Calculated properties

the gas-phase ligand exchange GaF3 + Zn(C2H5)2 → Ga(C2H5)F2 + Zn(C2H5)F / ωB97X-D3(BJ) / d(Ga–C) of the new bond in the first product 1.94 Å / Mayer's bond order for the new gallium-carbon bond in the first-listed product 1.06 / Hirshfeld charge q(Ga) in the first product 0.67 e / interatomic distance R(Zn-F) of the newly created bond in the second product 1.76 Å / Mayer bond order of the new Zn-F bond in the second product 0.79 / Hirshfeld charge of the zinc atom in the second product 0.56 e
HfO₂:La (Pca2₁, 18.8% cation-site substitution, 4.69% of O sites vacant for charge balance), fully relaxed (zero stress), one Hf₂₆La₆O₆₁ SQS realization, single ferroelectric domain, Voigt axes 1 ∥ long lattice vector and 3 ∥ P counted from fluorite / DFT (PBEsol) (remark: not checked against measurements; the polar phase is strongly distorted) / piezoelectric strain constant d33 -1.4 pm/V / piezoelectric strain constant d31 -2.3 pm/V / piezoelectric strain constant d32 -0.7 pm/V / piezoelectric strain constant d15 0.9 pm/V / piezoelectric strain constant d24 4.9 pm/V / d33,f of a substrate-clamped film along the c axis -2.40 pm/V
α-quartz silicon dioxide (No. 154), Re substituting for Si (Re_Si) / DD-RSH-CAM / zero-phonon line for hole capture in charge state 0 5.76 eV / relaxation energy for hole capture in charge state 0 1.51 eV / average phonon energy for hole capture in charge state 0 89 meV / lower-bound estimate of the Huang–Rhys parameter S for hole trapping in charge state 0 16.9 / classical activation energy for non-radiative capture of a hole by the defect with charge 0 2.97 eV / PL peak position for radiative hole capture by the 0 charge state 4.24 eV
EtOH adsorbed on hydroxylated wurtzite ZnO(0001), with 5.6 bridging OH per nm², coverage 0.92 per nm², reacted: split into C2H5O (on Zn) and H (on O), 1 O-H bond opened / RPBE-D3//r2SCAN+rVV10 (remark: not checked against measurements; the slab has an unscreened polarization field; other products may be lower) / energy change on reactive adsorption of the gas-phase molecule (negative if exothermic) -1.44 eV
CH₃C(O)CC(CH)O(ads) → CH₂C(O)CC(CH)O(ads) + H(ads) on the Ir(211) surface / harmonic transition-state theory on optB88-vdW//rev-vdW-DF2 (remark: the same calculation in rev-vdW-DF2 missed its lab check on barriers) / log10 k_f(200 °C) in s⁻¹ 5.1 / log10 k_f(300 °C) in s⁻¹ 6.3 / log10 k_f(400 °C) in s⁻¹ 7.2 / log10 of the site-normalized backward rate constant in s⁻¹ at unit coverages, 300 °C 2.4
L12 ZrIr₃ (No. 221) / RPBE / a 3.9955 Å; vs measured: a = 3.94 Å (diffraction)
gaseous MoCp(OMe)2, name: (cyclopentadienyl)dimethoxomolybdenum / ωB97M-V//ωB97X-D3(BJ) / quartet–doublet electronic energy gap (E_Q − E_D) 0.17 eV
amorphous TiO₂ film surface with an areal OH density of 4.1/nm², reaction C5H7O2* + H2O → Hacac + OH* at a full inhibitor layer of acetylacetone (enol) (bound by Hacac + OH* → C5H7O2* + H2O; 2.0 per nm²), 1.46 nm² supercell / optB88-vdW//r2SCAN+rVV10 (remark: r2SCAN+rVV10 missed its lab check on layers' densities and losses; one patch of a glass that a learned potential made) / activation energy E_a referenced to the adsorbed state 0.69 eV / transition-state energy relative to the separated reactants -0.02 eV / reaction energy with the products still adsorbed, referenced to the separated reactants -0.09 eV / reaction energy to the fully separated products, referenced to the separated reactants 0.88 eV / energy required to desorb the gaseous product 0.97 eV